According to HSE12, rhombohedral Na4ZnP2 (R-3m) has a theoretical minimum direct energy gap of 1.973 eV.
According to PBEsol+D3, monoclinic BaSbO3 (C2/m) (+2.25% uniaxial strain along [001]) has a theoretical minimum direct energy gap of 1.724 eV. When unstrained BaSbO3 (breathing-distorted cubic perovskite, Fm-3m) is measured, the smallest direct gap is 2.54 eV (powder, 300 K, diffuse reflectance spectroscopy).
At the RS-DDH level, tetragonal BeMgO2 (I-42d) shows a theoretical minimum direct energy gap of 7.872 eV.
According to r2SCANh, tetragonal CsPbBr3 (-3% uniaxial strain along [100], other dimensions held) has a theoretical minimum direct energy gap of 2.613 eV.
According to HSE06, tetragonal Sr2CuGaO3S (P4/nmm) (+1.8% shear strain between [001] and [110]) has a theoretical minimum direct energy gap of 2.040 eV, a reciprocal of the direction-averaged inverse hole effective mass of 0.982 mₑ, an E(ε) − E(0) of 0.902 meV per atom and a shear component of the stress tensor of 1.084 GPa. Measurements on unstrained Sr2CuGaO3S (P4/nmm) find a band gap of 2.43 eV (powder, diffuse reflectance).
According to HSE06, rhombohedral Ba2CuO2F (R-3m) has a theoretical minimum direct energy gap of 3.989 eV.
According to r2SCAN+rVV10, cubic ScPb2TaO6 has a theoretical minimum direct energy gap of 3.015 eV.
At the evGW0@r2SCAN level, tetragonal Zn5SeTe4 (I-4) (on the lattice of Zn5STe4) shows a theoretical minimum direct energy gap of 2.638 eV and a median optical transition energy E_med of 5.844 eV.
According to PBEsol, ZrGeO4 (P4/nbm) has a theoretical minimum direct energy gap of 3.643 eV.
At the HISS level, orthorhombic CdZnO2 (Pmmm) (at 8 GPa) shows a theoretical minimum direct energy gap of 2.692 eV.
At the r2SCAN level, PdGe3P4 (I-42m) (on the lattice of PdSi3P4) shows a theoretical minimum direct energy gap of 0.261 eV.
At the WC level, tetragonal Cd4ZnS5 (I-4m2) (-2.4% biaxial strain in the (001) plane) shows a theoretical minimum direct energy gap of 1.237 eV.